DFT results

Within PBEsol, GeSi2N4 (Cc, no. 9) (-3% biaxial strain in (001), no Poisson relaxation) is found to have an electron effective mass of 0.68 m₀.
Pb2GeSiO8 (P3m1, no. 156) (lattice fixed to that of Sn2GeSiO8) was studied in PBEsol, where its nearest-neighbor distance averaged over all atoms equals 1.767 Å and its average Pb-site bond length (4 nearest neighbors) equals 1.959 Å.
Within PBE, Zr3Si3N8 (P-6, no. 174) (remark: doubtful) is found to have a mh* (harmonic average over directions) of 3.225 m₀.
Within PET-OMAD-S (machine-learned potential), HfTi3 (P4/mmm, no. 123) ([110], [001] shear strain component = +2.25%) is found to have a strain-induced change in total energy of 1.260 meV atom⁻¹ and a shearing stress (τ) of 1.020 GPa.
Mg3Al4 (C2/m, no. 12) was studied in rev-vdW-DF2, where its DOS at the Fermi level equals 0.385 states/eV per atom.
Experimentally, Nb3Sn (Pm-3n) at ambient pressure has a volume of 18.33 Å³/atom (diffraction). Within PET-MAD-S 1.6 (machine-learned potential), Nb3Sn (Pm-3m, no. 221) (1.5 GPa) is found to have a V/N of 18.6 Å3/atom.
Within PBEsol, TaWMoRu (F-43m, no. 216) (+3% biaxial strain parallel to (001)) is found to have a calculated band-gap energy of 0.00 eV.
ZrTiSiGe (Pmm2) was studied in LDA, where its formation energy equals -0.62 eV atom⁻¹.
Within PBE, Ti2CSi (R-3m, no. 166) (+1.6% biaxial strain in (0001), no Poisson relaxation) is found to have an average DOS within approximately ±0.2 eV of the Fermi level of 0.496 states/eV per atom and a ⟨vF⟩ of 3.971 10⁵ m/s.
Within SevenNet-l3i5 (machine-learned potential), Au2S3 (Fdd2, no. 43) is found to have a formation energy of 0.08 eV atom⁻¹.
MoCo2NiSi8 (R3m) was studied in SevenNet-l3i5 (machine-learned potential), where its B0 equals 166 GPa.
When Cs2NaBiCl6 (Fm-3m) at ambient pressure is measured, the volume is 31.87 Å³/atom (298 K, diffraction). Within PET-OMat-S (machine-learned potential), Cs2NaBiCl6 (P4/mmm) (at 8 GPa) is found to have a V/N of 26.7 Å3/atom.
HfGe3O8 (Cmmm) was studied in PBEsol, where its total (electronic + ionic) dielectric constant equals 19.4.
Within PET-MAD-S 1.6 (machine-learned potential), high-temperature tetragonal La2CuO4 (under uniaxial strain of +2% in the [001] direction) is found to have a strain-induced change in total energy of 3.437 meV atom⁻¹ and a uniaxial stress σ (positive in tension) of 4.122 GPa.
MgZnO2 (R-3m, no. 166) was studied in rigid-ion Morse (force field), where its relative energy vs. the C2/m polymorph equals -0.61 meV atom⁻¹.
Cd2SeTe (P3m1, no. 156) was studied in LDA, where its elastic tensor component C44 equals 12.46 GPa, its Poisson's ratio (Hill) equals 0.363, its vL (polycrystal) equals 3.436 km/s, its transverse sound velocity vt of the polycrystalline aggregate equals 1.595 km/s and its θD^el equals 171.2 K.
NaPO3 (R3m, no. 160) was studied in LDA, where its electron effective mass equals 0.58 m₀.
SnSi3C4 (P-43m, no. 215) (+1% biaxial strain parallel to (111)) was studied in GW (G0W0 from PBE), where its calculated minimum vertical band gap equals 2.386 eV.
Within PBE+D3(BJ), Li8SrCaB4O12 (P2/m, no. 10) is found to have an electron effective mass of 0.60 m₀.
A sheet of WMoTe4 was studied in HSE06@PBE, where its ionization energy equals 4.87 eV.
InGa3Al2N6 (R3, no. 146) (-3% biaxial strain parallel to (0001)) was studied in LDA, where its electron effective mass equals 0.22 m₀.
Within PBEsol+D3(BJ), gray antimony (Sb) (remark: doubtful) is found to have an average DOS within approximately ±0.2 eV of the Fermi level of 0.110 states/eV per atom and a relative energy vs. the Pm-3m polymorph of -34.11 meV atom⁻¹.
Within PBEsol, NbTi3Si2Ge2 (Pmmm, no. 47) ([001], [010] shear strain component = +2.25%) is found to have an average DOS within approximately ±0.2 eV of the Fermi level of 0.613 states/eV per atom, a strain-induced change in total energy of 0.196 meV atom⁻¹ and a shearing stress (τ) of 0.165 GPa.
In3GaAl2Sb6 (P3m1) (-1.5% biaxial strain in the (11-20) plane) was studied in PET-OMat-S (machine-learned potential), where its V/N equals 32.6 Å3/atom.
A sheet of NiPS3 (+4.5% biaxial strain in its plane) was studied in optB88-vdW (remark: doubtful), where its E_vac − EF equals 5.36 eV.
Within rev-vdW-DF2, SnVMoSe6 (P3m1) (remark: doubtful) is found to have an average DOS within approximately ±0.2 eV of the Fermi level of 0.376 states/eV per atom and a spin polarization near EF of 44.89 %.
Within PBEsol, CaPtCdSn (Amm2, no. 38) (remark: doubtful: the k-mesh, or the interpolation on it, may be too coarse) is found to have an average DOS within approximately ±0.2 eV of the Fermi level of 0.336 states/eV per atom.
1T-SnSe2 (+3% biaxial strain in (0001), no Poisson relaxation) was studied in PBE+D3(BJ) (remark: without LO-TO splitting), where its top zone-centre optical mode equals 226 cm⁻¹.
Within r2SCAN, InGa5P3As3 (P3m1, no. 156) is found to have a V/N of 22.5 Å3/atom.
Within PBE0, Al2PAs (Cm) (at 6 GPa) is found to have a calculated minimum vertical band gap of 3.037 eV.
SrFe2HfO6 (R3, no. 146) (+1% biaxial strain parallel to (0001)) was studied in PBE, where its mh* (harmonic average over directions) equals 3.127 m₀, its maximum local spin moment equals 3.740 μ_B, its strain-induced change in total energy equals 1.992 meV atom⁻¹ and its average in-plane stress (tensile positive) equals 2.827 GPa.
Ti2CN (Cmmm, no. 65) ([100], [010] shear strain component = +1.5%) was studied in r2SCAN, where its average DOS within approximately ±0.4 eV of the Fermi level equals 0.294 states/eV per atom, its strain-induced change in total energy equals 1.497 meV atom⁻¹ and its shearing stress (τ) equals 3.268 GPa.